Q: What does DFT (r2SCAN) give for a Cl atom occupying a Se lattice site (ClSe) (site 2 of 2) in ordered Mg0.5Zn0.5Se (Pmc21, No. 26) (site fraction 1/16)?
A: The lattice constant a is 4.148 Å, the lattice constant b is 7.138 Å, the lattice constant c is 6.740 Å, the mean distance from the doped site to its 4 nearest neighbours is 2.726 Å and the change in volume per atom is 1.731 %.

Task: estimate the DFT (r2SCAN) result for rock-salt KCl (Fm-3m).
Answer: lattice constant a 6.289 Å
Measurements on KCl (Fm-3m) find a = 6.283 Å (rock salt).

Q: What does DFT (r2SCAN) give for Ga substituting for B in Sc2CrIr5B2 (P4/mbm) (1 in 8)?
A: The lattice constant a is 9.364 Å, the lattice constant c is 3.118 Å, the mean distance from the doped site to its 6 nearest neighbours is 2.402 Å and the change in volume per atom is 2.052 %.

Q: What does DFT-PBEsol give for Co2RhMgC (P4/mmm, No. 123)?
A: The lattice constant a is 3.746 Å and the lattice constant c is 4.006 Å.

Q: What does DFT (r2SCAN) give for Cr substituting for Si in Ni2SiO4 (Fd-3m) (1 in 4)?
A: The lattice constant a is 8.090 Å, the mean distance from the doped site to its 4 nearest neighbours is 1.801 Å and the change in volume per atom is 1.818 %.

Task: estimate the DFT (r2SCAN) result for GaNb12Ti4B15 (Fmm2, No. 42).
Answer: lattice constant a 6.614 Å, lattice constant b 12.69 Å and lattice constant c 17.56 Å

Task: estimate the DFT (r2SCAN) result for Ga3NiY3Si2 (P-62m, No. 189).
Answer: lattice constant a 6.860 Å, lattice constant c 4.133 Å, density 5.824 g/cm³, mean distance to the nearest neighbour 2.682 Å and shortest distance between two atoms 2.613 Å

Task: estimate the DFT (r2SCAN) result for Cu2Al2Se3Te (C2).
Answer: lattice constant a 12.58 Å, lattice constant b 5.708 Å and lattice constant c 5.714 Å

Task: estimate the DFT (r2SCAN) result for Pb substituting for Ag in Ag2IrF6 (P-31m) (8.33% Pb).
Answer: lattice constant a 5.559 Å, lattice constant c 4.950 Å, mean distance from the doped site to its 6 nearest neighbours 2.466 Å and change in volume per atom 0.169 %

Task: estimate the DFT (r2SCAN) result for a Cd atom occupying an In lattice site (CdIn) (next to 4 As) in In5NAs4 (I-4, No. 82) (site fraction 1/20).
Answer: lattice constant a 9.260 Å, lattice constant c 5.897 Å, mean distance from the doped site to its 4 nearest neighbours 2.623 Å and change in volume per atom -0.073 %

Task: estimate the DFT (r2SCAN) result for B19 AuTi martensite.
Answer: lattice constant a 4.607 Å, lattice constant b 2.961 Å, lattice constant c 4.941 Å, density 12.06 g/cm³, mean distance to the nearest neighbour 2.831 Å and shortest distance between two atoms 2.831 Å
Experimentally, it has a = 4.632, c = 4.886 Å (orthorhombic Pmma, 300 K, x-ray diffraction, on the paper's own axes).

Task: estimate the DFT (r2SCAN) result for MoV6Si (Pm-3, No. 200).
Answer: lattice constant a 4.754 Å, density 6.640 g/cm³, mean distance to the nearest neighbour 2.435 Å and mean distance from Si to its 12 nearest neighbours 2.654 Å